Task: estimate the HSE06+D3 result for Ca2CuO3 (Immm).
Answer: C33 299 GPa, C44 124 GPa and C66 48.3 GPa

In the lab, EuTiO3 (Pm-3m) shows a C44 of 116.3 GPa (cubic perovskite, single crystal, 288 K, resonant ultrasound spectroscopy).
Task: estimate the AM05 result for EuTiO3 (Pm-3m).
Answer: C33 358 GPa, C44 94.1 GPa and C66 94.1 GPa

Q: What does optB88-vdW give for benitoite (BaTiSi3O9)?
A: The C33 is 210 GPa, the C44 is 54.9 GPa and the C66 is 59.6 GPa.

Experimentally, ZnF2 (P42/mnm) has a C33 of 192.2 GPa, a C44 of 39.5 GPa and a C66 of 80.7 GPa.
Task: estimate the vdW-DF-cx result for rutile ZnF2.
Answer: C33 190 GPa, C44 34.4 GPa and C66 80.0 GPa

When LuPO4 (I41/amd) is measured, the C33 is 382 GPa (Brillouin scattering), the C44 is 84.6 GPa (Brillouin scattering) and the C66 is 21.7 GPa (Brillouin scattering).
Task: estimate the DFT-r2SCAN result for zircon-type LuPO4.
Answer: C33 397 GPa, C44 86.6 GPa and C66 24.0 GPa

When KTaO3 (Pm-3m) is measured, the C44 is 99 GPa (cubic perovskite, single crystal, Brillouin scattering).
Task: estimate the LAK result for cubic KTaO3.
Answer: C33 456 GPa, C44 109 GPa and C66 109 GPa

In experiments on Ni3Al (Pm-3m), the C44 is 125.8 GPa (cubic L12, single crystal).
Q: What does vdW-DF2 give for γ′-Ni3Al?
A: The C33 is 203 GPa, the C44 is 98.0 GPa and the C66 is 98.0 GPa.

Task: estimate the vdW-DF3-opt2 result for BaV2O6·H2O (P2_12_12_1).
Answer: C33 35.0 GPa, C44 15.9 GPa and C66 26.6 GPa

Task: estimate the vdW-DF2 result for NaNO2 (Imm2).
Answer: C33 67.2 GPa, C44 13.0 GPa and C66 10.2 GPa

Q: What does LAK give for PbBrF (P4/nmm)?
A: The C33 is 39.5 GPa, the C44 is 18.9 GPa and the C66 is 26.3 GPa.

Experiment gives CsPbCl3 (Pm-3m) a C44 of 5.04 GPa (by ultrasound).
Task: estimate the rVV10 result for cubic CsPbCl3 (Pm-3m).
Answer: C33 59.8 GPa, C44 4.5 GPa and C66 4.5 GPa

Task: estimate the r2SCAN+D4 result for L12 Zr3Al.
Answer: C33 155 GPa, C44 80.2 GPa and C66 80.2 GPa

Measurements on Mg2Ge (Fm-3m) find a C44 of 46.5 GPa.
Q: What does DFT-PBEsol give for antifluorite Mg2Ge?
A: The C33 is 113 GPa, the C44 is 44.2 GPa and the C66 is 44.2 GPa.

Experiment gives BeO (P63mc) a C33 of 491.6 GPa (wurtzite, 298 K, ultrasonic), a C44 of 153 GPa (bromellite) and a C66 of 152 GPa (single crystal).
Q: What does PBE+D3 give for α-BeO?
A: The C33 is 482 GPa, the C44 is 141 GPa and the C66 is 160 GPa.

Task: estimate the revPBE+D3 result for K2Hg(CN)4 (Fd-3m).
Answer: C33 18.6 GPa, C44 1.5 GPa and C66 1.5 GPa

Task: estimate the BEEF-vdW result for Ti2InC MAX phase.
Answer: C33 241 GPa, C44 85.2 GPa and C66 108 GPa